Calculated properties

With HSE06 hybrid DFT, we obtain for La3Zn3Ge2SbO14 (P321) a theoretical min. direct gap of 4.84 eV and a bandgap calculated with spin–orbit coupling (SOC) of 4.77 eV.
With HSE06 hybrid DFT, we obtain for Gd2O3 (R-3m) a theoretical min. direct gap of 5.11 eV. Experimentally, Gd2O3 (C2/m) has an optical gap of 5.1 eV (roughly, at an unstated temperature, by electron energy-loss spectroscopy, on a thinned polycrystal).